Computed values

compound & space group & case & theory & electron-phonon resistivity at 300 K [μΩ cm] & experiment \\
\hline
Mg2Zn & Fm-3m & - & DFT-PBEsol & 5.3 & - \\
delta′-NbN & P63/mmc & -2% biaxial strain in the (0001) plane & DFT-PBEsol & 14.8 & unstrained NbN (cubic, Fm-3m): resistivity = 58 μΩ cm \\
rock-salt scandium monoantimonide & - & at 6 gigapascals & DFT-r2SCAN & 12.7 & - \\
columbium & Im-3m & - & DFT-r2SCAN & 19.2 & resistivity = 14 μΩ cm (single crystal, 300 K, dc four-lead) \\